Calculated properties

Calculations on hexagonal La2O2S [P-3m1, no. 164] (+1.5% equibiaxial strain in (0001)) with PBEsol yield a strain normal to the (0001) plane of -1.314 %. Calculations on ordered Cs0.25Na0.75I [Pm-3m, no. 221] with PBEsol yield a volume of 41.1 Å³ per atom. Experimentally, NaScO2 (R-3m) has a volume of 11.77 Å³/atom (diffraction). Calculations on O3-NaScO2 with vdW-DF-C09 yield a volume of 11.6 Å³ per atom. Calculations on AlB2-type ZrB2 [P6/mmm, no. 191] (+0.5% equibiaxial strain in (10-10)) with r2SCAN yield a calculated band gap of 0.00 eV. Experiment gives Li3N (P6/mmm) a band gap of 2.2 eV (300 K). With PBEsol, we obtain for β-Li3N [P6_3/mmc, no. 194] a calculated band gap of 1.20 eV. Calculations on CdAs2O6 [P-31m, no. 162] with PET-OMat-S (machine-learned potential) yield a lowest optical phonon at the zone centre (negative if imaginary) of 123.5 cm⁻¹, a mean lattice thermal conductivity at 300 K of 8.797 W/(m K), a lattice thermal conductivity across the c axis at 300 K of 11.03 W/(m K), a lattice thermal conductivity along the c axis at 300 K of 4.322 W/(m K) and a mean lattice thermal conductivity at 300 K with a single isotope of each element of 8.899 W/(m K). With r2SCAN, we obtain for AlBPSb [P3m1] an elastic constant C13 of 30.69 GPa, an elastic constant C33 of 233.8 GPa, an elastic constant C44 of 46.86 GPa, a Poisson's ratio (Hill average) of 0.219, a Vickers hardness (empirical estimate) of 9.679 GPa and a longitudinal speed of sound in a polycrystal of 6.630 km/s. Calculations on cubic perovskite CsCaBr3 [Pm-3m, no. 221] with SCAN yield a formation energy of -2.36 eV per atom. With WC, we obtain for TlYS2 [R-3m, no. 166] (remark: without LO-TO splitting) a highest zone-center phonon frequency of 271 cm⁻¹. When Cu3Au (Pm-3m) is measured, the formation enthalpy is -29 kJ/mol, or -0.074 eV/atom (320 K). Calculations on Cu3Au [Fm-3m, no. 225] with PBEsol yield a formation energy of 0.01 eV per atom. With PBEsol, we obtain for D022 TiAl3 [I4/mmm] a volume of 15.6 Å³ per atom. Calculations on ordered ZnS0.5Se0.5 [P-4m2, no. 115] with PBEsol yield a bulk modulus of 72 GPa.